Simulation summary

| crystal | symmetry | measured | method | calculated minimum direct band gap [eV] |
|---|---|---|---|---|
| PbO | Pnma, no. 62 | PbO (P4/nmm): smallest direct gap 2.84 eV (300 K, optical absorption) | LDA (VWN) | 1.886 |